Calculated properties

GGA-PBEsol gives delafossite CuGaO2 (remark: without LO-TO splitting) a top optical phonon of 705 cm⁻¹. Measurements on CuGaO2 (R-3m) find a highest zone-centre phonon of 729 cm⁻¹ (rhombohedral delafossite, Raman spectroscopy).

GGA-PBEsol predicts that Mg2SiO4 (Fd-3m) (+2.4% uniaxial strain along [001]) (remark: doubtful) has a hole mass (harmonic mean over directions) of 4.670 m_e.

GGA-PBEsol gives rock-salt YN (Fm-3m) a longitudinal speed of sound in a polycrystal of 7.576 km/s, a transverse speed of sound in a polycrystal of 4.645 km/s and an elastic Debye temperature of 628.8 K.

r²SCAN predicts that rocksalt NbC (7.5 GPa) has a density of states within about 0.2 eV of the Fermi level of 0.344 states/eV per atom, a mean Fermi velocity of 8.592 10⁵ m/s, a Drude plasma energy (mean over directions) of 7.797 eV and a resistivity times mean free path, ρλ (mean over directions) of 7.047 10⁻¹⁶ Ω m².

GGA-PBEsol predicts that In (R-3m) (remark: doubtful) has a density of states within about 0.4 eV of the Fermi level of 0.429 states/eV per atom.

WC predicts that InP has a computed band gap of 0.52 eV. Experimentally, it has a band gap of 1.35 eV (300 K).

GGA-PBE predicts that ordered Ta0.75Nb0.25C (Cmmm) has an energy of formation of -0.64 eV per atom.

PBE+D3(BJ) predicts that rocksalt CaTe (Fm-3m) (ε_biax = +2% in the (001) plane, all other strains zero) has a computed band gap of 1.53 eV. Measurements on unstrained CaTe (Fm-3m) find an optical gap of 4.1 eV.

r2SCAN+rVV10 gives Sc2InN3 (I4/mmm) (+1.5% biaxial strain parallel to (001)) a mean electron mass of 0.35 electron masses.

LAK predicts that ceria (CeO2) (-1% [111] uniaxial strain) has an energy relative to the unstrained cell of 0.619 meV/atom and a uniaxial stress, positive in tension of -1.313 GPa.

GGA-PBEsol gives NaI (Fm-3m) a shear modulus (Hill average) of 9.10 GPa, a Young's modulus (Hill average) of 23.18 GPa, an elastic constant C11 of 35.89 GPa, an elastic constant C12 of 7.57 GPa, an elastic constant C44 of 6.72 GPa and a Poisson's ratio (Hill average) of 0.273. Experiment gives it a shear modulus of 8.4 GPa, a Young's modulus of 22 GPa, a C11 of 30.2 GPa (rocksalt), a C12 of 9.12 GPa (single crystal, 300 K), a C44 of 7.33 GPa (cubic, single crystal) and a Poisson's ratio of 0.28 (single crystal, 300 K, isotropic average of handbook single-crystal elastic constants).

WC predicts that beta-tin Ge has a computed band gap of 0.00 eV.

GGA-PBE gives wurtzite ZnS (P63mc) (-1% biaxial strain in the (0001) plane) a hole mass (harmonic mean over directions) of 0.447 m_e. As measured, unstrained ZnS (P63mc) has a hole mass of 0.49 m_e (in the basal plane, top).

PET-OMAD-S (machine-learned potential) gives zincblende BeSe (F-43m) (4 GPa) (remark: without LO-TO splitting) a top optical phonon of 543 cm⁻¹. In experiments on BeSe (F-43m), the highest zone-centre phonon is 501 cm⁻¹ (film, Raman scattering).

PET-OMat-S+D3(BJ) (machine-learned potential) gives LaPS4 (I-4) a lowest optical phonon at the zone centre (negative if imaginary) of 49.32 cm⁻¹.

WC predicts that WRu2Ag (Fm-3m) has a density of states within about 0.2 eV of the Fermi level of 0.942 states/eV per atom and a mean Fermi velocity of 3.313 10⁵ m/s.

GGA-PBEsol gives ordered Mg0.5Zn0.5O (P4/mmm) a hole mass (harmonic mean over directions) of 0.741 m_e, a shear modulus (Hill average) of 96.02 GPa, a Young's modulus (Hill average) of 243.2 GPa, an elastic constant C11 of 311.6 GPa and an elastic constant C12 of 85.57 GPa.

GGA-PBE gives ordered Sc0.25In0.25Al0.5N (R3m) (remark: doubtful: it includes the strain energy of another functional's geometry) an energy of formation of -0.87 eV per atom.

r2SCAN+rVV10 predicts that Ge5Si (P3m1) (+0.75% biaxial strain in the (11-20) plane) has a volume of 22.5 Å³ per atom.

GW (G0W0@PBE) gives rocksalt NaF a computed smallest direct gap of 10.64 eV. Experimentally, it has a band gap of 11.5 eV (approximate).

GGA-PBE gives orthorhombic TlI a computed band gap of 2.15 eV. In experiments on it, the band gap is 2.79 eV.

PBEsol on HSE06 bands with spin–orbit coupling predicts that AlAs has an electron mobility at 300 K (mean over directions) of 464.1 cm²/(V s), an electron mobility at 300 K (in the strained plane, on average) of 464.1 cm²/(V s), an electron mobility at 300 K (normal to the strained plane) of 464.1 cm²/(V s), a hole mobility at 300 K (mean over directions) of 189.4 cm²/(V s), a hole mobility at 300 K (in the strained plane, on average) of 189.4 cm²/(V s) and a hole mobility at 300 K (normal to the strained plane) of 189.4 cm²/(V s). Experimentally, it has an electron mobility of 294 cm²/(V s) (300 K, Hall mobility, relatively pure samples) and a hole mobility of 105 cm²/(V s) (300 K, Hall mobility, relatively pure samples).

HSE06@PBE predicts that zincblende BN (+3% uniaxial deformation along [110], cell otherwise fixed) has a computed band gap of 5.53 eV. Experiment gives unstrained BN (zinc blende, F-43m) a band gap of 6.2 eV (soft x-ray emission spectroscopy).

r²SCAN predicts that Cu (+0.8% biaxial strain parallel to (001)) has a computed band gap of 0.00 eV. In the lab, unstrained Cu (Fm-3m) shows a band gap of 0 eV (a metal, no gap).

PET-OMat-S (machine-learned potential) gives CoPtCuAl3 (P4mm) a shear modulus (Hill average) of 37.66 GPa, a Young's modulus (Hill average) of 104.2 GPa, an elastic constant C11 of 158.1 GPa, an elastic constant C12 of 149.8 GPa, an elastic constant C13 of 136.9 GPa and an elastic constant C33 of 180.8 GPa.

PET-OMat-S+D3(BJ) (machine-learned potential) gives ScYGaN3 (P3m1) a shear modulus (Hill average) of 75.09 GPa, a Young's modulus (Hill average) of 198.2 GPa, an elastic constant C11 of 329.1 GPa, an elastic constant C12 of 134.2 GPa, an elastic constant C13 of 91.38 GPa and an elastic constant C33 of 359.3 GPa.

PBEsol on HSE06 bands with spin–orbit coupling gives zincblende BP (F-43m) (-1% [111] uniaxial strain) an electron mobility at 300 K (mean over directions) of 1233 cm²/(V s), an electron mobility at 300 K (along the stress) of 1107 cm²/(V s), an electron mobility at 300 K (across the stress, on average) of 1297 cm²/(V s), a hole mobility at 300 K (mean over directions) of 2223 cm²/(V s), a hole mobility at 300 K (along the stress) of 4814 cm²/(V s) and a hole mobility at 300 K (across the stress, on average) of 927.9 cm²/(V s). In experiments on unstrained BP (adamantine, F-43m), the hole mobility is 500 cm²/(V s) (300 K, Hall mobility). In experiments on unstrained BP (zincblende, F-43m), the electron mobility is 120 cm²/(V s).

GGA-PBEsol predicts that BaCd (Pm-3m) has a density of states within about 0.2 eV of the Fermi level of 0.725 states/eV per atom, a mean Fermi velocity of 6.273 10⁵ m/s, a shear modulus (Hill average) of 16.01 GPa, a Young's modulus (Hill average) of 39.38 GPa, an elastic constant C11 of 39.36 GPa and an elastic constant C12 of 16.81 GPa.

DFT-LDA gives HfZrC (R3m) (on the lattice of HfTiC) a density of states within about 0.2 eV of the Fermi level of 0.347 states/eV per atom and a mean Fermi velocity of 4.915 10⁵ m/s.

GGA-PBEsol gives AlB2-type HfB2 (P6/mmm) (at 7.5 GPa) a resistivity at 300 K of 4.2 μΩ cm. As measured, HfB2 (P6/mmm) at ambient pressure has a resistivity of 11 μΩ cm.

DFT-LDA gives β-SiC (+1% [110] uniaxial strain) a volume of 10.1 Å³ per atom. In experiments on unstrained SiC (F-43m), the volume is 10.35 Å³/atom (diffraction).

GGA-PBEsol predicts that hcp Re (P63/mmc) (-2.4% biaxial strain in the (0001) plane) has a resistivity times mean free path, ρλ (along c) of 4.060 10⁻¹⁶ Ω m², an energy relative to the unstrained cell of 45.96 meV/atom and a mean in-plane stress, positive in tension of -21.86 GPa.